Simulation summary

| crystal | symmetry | case | functional | remark | highest-frequency Γ mode without LO–TO splitting [cm^-1] | lab value |
|---|---|---|---|---|---|---|
| LiPSSe | Pm, #6 | - | DFT-PBEsol | without LO-TO splitting | 514 | - |
| As3BiIn4 | P-43m, #215 | - | DFT-PBEsol | without LO-TO splitting | 198 | - |
| RaS2 | C2/c | -1.6% biaxial strain in the (001) plane | DFT-PBEsol | without LO-TO splitting | 455 | - |
| LaPd4Cu | Cmmm | - | DFT-PBEsol | without LO-TO splitting | 267 | - |
| B2 CoFe | Pm-3m, #221 | -2.4% (110) biaxial strain | MEAM (force field) | without LO-TO splitting | 334 | - |
| CSiSn2 | P3m1, #156 | - | PET-MAD-S 1.6 (machine-learned potential) | without LO-TO splitting | 827 | - |
| CuGeP2 | I-42d, #122 | - | DFT-r2SCAN | without LO-TO splitting | 363 | - |
| Cu2Sc3Zn | P4/mmm, #123 | under uniaxial strain of +1% in the [110] direction, other dimensions fixed | DFT-r2SCAN | without LO-TO splitting | 238 | - |
| GaInS3 | Cmc21, #36 | +1.5% (010) biaxial strain | HSE06+D3 | without LO-TO splitting | 384 | - |
| Al5CuY | P4/mmm, #123 | - | DFT-PBEsol | without LO-TO splitting | 338 | - |
| Al2Ca2Cd3Ga2Zn | C2, #5 | - | SevenNet-0 (machine-learned potential) | without LO-TO splitting | 241 | - |
| Br4Cl2Cs2Te | I4/mmm, #139 | - | PET-OMat-S (machine-learned potential) | without LO-TO splitting | 241 | - |
| SSb3ScTe5 | Pm, #6 | - | r2SCAN+D3(BJ) | without LO-TO splitting | 239 | - |
| ClI2K3 | P-3m1, #164 | - | DFT-r2SCAN | without LO-TO splitting | 153 | - |
| Bi2CaCdCs2 | P-4m2, #115 | - | PET-OMAD-S (machine-learned potential) | without LO-TO splitting | 180 | - |
| AlAsGaN | P-4m2, #115 | at the lattice parameters of GaAlNP | DFT-HSE06 | without LO-TO splitting | 606 | - |
| AlCoMn2 | F-43m, #216 | - | MACE-MPA-0 (machine-learned potential) | without LO-TO splitting | 277 | - |
| CaMgS2 | Cmcm, #63 | - | DFT-r2SCAN | without LO-TO splitting | 386 | - |
| Al4Cu5Ta | P4/mmm, #123 | - | HSEsol | without LO-TO splitting | 309 | - |
| NbO4Y | C2/m, #12 | - | DFT-PBEsol | without LO-TO splitting | 836 | NbO4Y (M fergusonite (monoclinic), C2/c): highest zone-centre phonon = 832 cm⁻¹ (Raman-active modes only, Raman spectroscopy) |
| Cd3STe3Zn | R3m, #160 | (11-20)-plane biaxial strain: +3%, cell clamped out of plane | DFT-HSE06 | without LO-TO splitting | 248 | - |
| Bi2O2Te | I4/mmm | +1.6% biaxial strain in the (001) plane, other dimensions held | MACE-MPA-0 (machine-learned potential) | without LO-TO splitting | 378 | - |
| AlGaNSb | Pmc21, #26 | - | DFT-HSE06 | without LO-TO splitting | 733 | - |
| D022 Ga3Nb | - | uniaxially strained by +1.6% along [001] | PET-OMat-S (machine-learned potential) | without LO-TO splitting | 236 | - |
| OSc6 | P-31m, #162 | under uniaxial strain of -4.5% in the [0001] direction, other dimensions fixed | DFT-r2SCAN | without LO-TO splitting | 388 | - |
| Mg4Se5Zn | I-4m2, #119 | - | SevenNet-l3i5 (machine-learned potential) | without LO-TO splitting | 316 | - |
| rhombohedral Bi2Te3 | R-3m | -3.6% uniaxial strain along [1-100] | HSE06+D3 | without LO-TO splitting | 152 | unstrained Bi2Te3 (tetradymite, R-3m): highest zone-centre phonon = 134 cm⁻¹ (Raman spectroscopy) |
| Ag3CuTi2 | P-6m2, #187 | +0.75% (11-20) biaxial strain | EAM (force field) | without LO-TO splitting | 283 | - |
| BiIr2SbTi2 | P-4m2, #115 | at the lattice parameters of Hf2Ir2BiSb | DFT-r2SCAN | without LO-TO splitting | 237 | - |
| Sc2SeTe2 | R-3m, #166 | - | r2SCAN+rVV10 | without LO-TO splitting | 271 | - |
| Pt2Si | I4/mmm | -1.2% biaxial strain in the (100) plane | DFT-PBEsol | without LO-TO splitting | 348 | - |
| La3LuO6 | P3m1, #156 | under uniaxial strain of +3.6% in the [0001] direction, other dimensions fixed | DFT-r2SCAN | without LO-TO splitting | 532 | - |